With DFT-PBE, we obtain for ordered Sc0.5Ga0.5N (P3m1) a density of 4.479 g/cm^3, an average distance from each atom to its closest neighbor of 2.007 Å, a lattice parameter a of 3.391 Å, a lattice constant c of 5.313 Å and a ⟨d⟩ from the Ga site to its 4 NNs of 2.020 Å.
Calculations on AgAuCd2 (Fm-3m) with DFT-PBE yield a density of 11.33 g/cm^3, an average distance from each atom to its closest neighbor of 2.932 Å, a lattice parameter a of 6.772 Å and a ⟨d⟩ from the Cd site to its 8 NNs of 2.932 Å. Measurements on it find a = 6.646 Å (diffraction).
With DFT-PBE, we obtain for Ba2MgBr6 (P-3m1) a density of 4.080 g/cm^3, an average distance from each atom to its closest neighbor of 3.034 Å, a lattice parameter a of 5.492 Å, a lattice constant c of 12.12 Å and a mean first-shell distance ⟨R⟩ for the Br site of 3.521 Å.
Calculations on WCrN2 (P3m1) with DFT-PBE (remark: doubtful) yield a density of 11.78 g/cm^3, an average distance from each atom to its closest neighbor of 2.092 Å, a lattice parameter a of 2.800 Å, a lattice constant c of 10.95 Å and a ⟨d⟩ from the Cr site to its 6 NNs of 2.069 Å.
Calculations on Cd2SeTe (R-3m) with DFT-PBEsol yield a density of 7.279 g/cm^3, an average distance from each atom to its closest neighbor of 2.875 Å, a lattice parameter a of 4.085 Å, a lattice constant c of 20.43 Å and a ⟨d⟩ from the Cd site to its 6 NNs of 2.910 Å.
With DFT-PBEsol, we obtain for orthorhombic Ba2Cu3LaO7 a density of 6.714 g/cm^3, an average distance from each atom to its closest neighbor of 2.103 Å, a lattice parameter a of 3.866 Å, a cell parameter along the b axis of 3.926 Å, a lattice constant c of 11.67 Å and a ⟨d⟩ from the La site to its 8 NNs of 2.495 Å. When it is measured, a = 3.923, c = 11.782 Å (La-123 structure, X-ray diffraction, on the paper's own axes).
With DFT-r2SCAN, we obtain for MgPbTe4Zn2 (P-4m2) a density of 5.320 g/cm^3, an average distance from each atom to its closest neighbor of 2.748 Å, a lattice parameter a of 4.481 Å, a lattice constant c of 13.56 Å and a ⟨d⟩ from the Pb site to its 4 NNs of 3.134 Å.
Calculations on S8SnTaW2 (Pmm2) with PBE+D3(BJ) yield a density of 6.707 g/cm^3, an average distance from each atom to its closest neighbor of 2.437 Å, a lattice parameter a of 3.281 Å, a cell parameter along the b axis of 11.86 Å, a lattice constant c of 5.877 Å and a ⟨d⟩ from the Sn site to its 6 NNs of 2.580 Å.
Calculations on Ta2NbPC2 (Pm) with DFT-PBEsol yield a density of 10.35 g/cm^3, an average distance from each atom to its closest neighbor of 2.189 Å, a lattice parameter a of 5.495 Å, a cell parameter along the b axis of 3.016 Å, a lattice constant c of 5.547 Å and a conventional unit cell angle β of 117.2 degrees.
Calculations on SnSe (P4/nmm) with rev-vdW-DF2 yield a density of 5.965 g/cm^3, an average distance from each atom to its closest neighbor of 2.892 Å, a lattice parameter a of 5.145 Å, a lattice constant c of 4.158 Å and a ⟨d⟩ from the Se site to its 4 NNs of 2.892 Å. In experiments on SnSe (Pnma), the density is 6.179 g/cm³.
With DFT-PBE, we obtain for SbGa3N2AsP (Cm) a density of 5.314 g/cm^3, an average distance from each atom to its closest neighbor of 2.135 Å, a lattice parameter a of 11.53 Å, a cell parameter along the b axis of 3.897 Å, a lattice constant c of 6.583 Å and a conventional unit cell angle β of 100.8 degrees.
With DFT-PBE, we obtain for O7Sc2SiSn (Cm) a density of 3.956 g/cm^3, an average distance from each atom to its closest neighbor of 1.836 Å, a lattice parameter a of 6.541 Å, a cell parameter along the b axis of 8.844 Å, a lattice constant c of 5.178 Å and a conventional unit cell angle β of 102.2 degrees.
With DFT-PBEsol, we obtain for CdCoSe2 (Cm) a density of 5.904 g/cm^3, an average distance from each atom to its closest neighbor of 2.399 Å, a lattice parameter a of 6.840 Å, a cell parameter along the b axis of 3.980 Å, a lattice constant c of 6.804 Å and a conventional unit cell angle β of 90.09 degrees.
With DFT-PBEsol, we obtain for AlMg (R-3m) a density of 2.229 g/cm^3, an average distance from each atom to its closest neighbor of 2.992 Å, a lattice parameter a of 3.009 Å and a ⟨d⟩ from the Mg site to its 12 NNs of 3.000 Å.
With DFT-PBE, we obtain for TiWSn6 (C2/m) a density of 8.646 g/cm^3, an average distance from each atom to its closest neighbor of 2.956 Å, a lattice parameter a of 10.20 Å, a cell parameter along the b axis of 5.070 Å, a lattice constant c of 7.555 Å and a conventional unit cell angle β of 111.9 degrees.
With DFT-r2SCAN, we obtain for CuBiBr4 (R-3m) a density of 5.718 g/cm^3, an average distance from each atom to its closest neighbor of 2.539 Å, a lattice parameter a of 5.622 Å, a lattice constant c of 18.85 Å and a mean first-shell distance ⟨R⟩ for the Br site of 3.363 Å.